| formula | space group | case | method | remark | bulk modulus B0 [GPa] | observed |
|---|---|---|---|---|---|---|
| Ti4CdAg | #59 | - | HSE06 | - | 101 | - |
| Fe2PdNi9 | #123 | - | MACE-MPA-0 (machine-learned potential) | - | 203 | - |
| Mg3LaSc2 | #123 | - | SevenNet-l3i5 (machine-learned potential) | doubtful: it relaxed to a cell whose proportions differ from the given one's by over 8% | 45 | - |
| Pb4BiSbBr2 | #2 | - | SevenNet-l3i5 (machine-learned potential) | - | 27 | - |
| Ba2Mo2CO5 | #123 | - | HSE06 | - | 188 | - |
| WS2 | #166 | - | rVV10 | - | 51 | WS2 (P63/mmc): bulk modulus = 61 GPa |
| NbW6Al | R-3m | - | r2SCAN | - | 269 | - |
| IrSnSe4 | #10 | - | rev-vdW-DF2 | - | 54 | - |
| PdNiCuSn | #47 | - | HSE06 | - | 152 | - |
| Pt2Li3 | #139 | - | MACE-MPA-0 (machine-learned potential) | doubtful: it relaxed to a cell whose proportions differ from the given one's by over 8% | 56 | - |
| As2InSe4Cl | C2/m | - | r2SCAN | - | 30 | - |
| YOs2 | #227 | - | PET-OMat-S (machine-learned potential) | - | 205 | - |
| BaRuGeO6 | P312 | - | SevenNet-l3i5 (machine-learned potential) | - | 83 | - |
| Pd2BiTe3 | #164 | - | PET-OMat-S (machine-learned potential) | - | 51 | - |
| ZrPt6Ag | #123 | - | PET-OMat-S (machine-learned potential) | - | 202 | - |
| YScO4 | #8 | - | SevenNet-0 (machine-learned potential) | - | 117 | - |
| Ir2Si | I4/mmm | on the lattice of Pt2Si | MACE-MPA-0 (machine-learned potential) | doubtful | 202 | - |
| ScAlSi2 | #164 | using the YAlSi2 cell parameters | PET-OMat-S (machine-learned potential) | - | 57 | - |
| Sr2CoH5 | #107 | - | MACE-MPA-0 (machine-learned potential) | - | 48 | - |
| Ga2Al4AsSb5 | #156 | - | PET-OMAD-S (machine-learned potential) | - | 52 | - |
| SnO2 | #122 | - | HSE06 | - | 16 | SnO2 (P42/mnm): bulk modulus = 212.3 GPa (single crystal, 298 K, ultrasonic pulse superposition) |
| CrZn3 | #139 | - | PBEsol | - | 107 | - |
| Cu2InGaSe4 | I-4 | - | PBEsol | - | 25 | - |
| K2Sb2SSe3 | #1 | - | SevenNet-l3i5 (machine-learned potential) | - | 11 | - |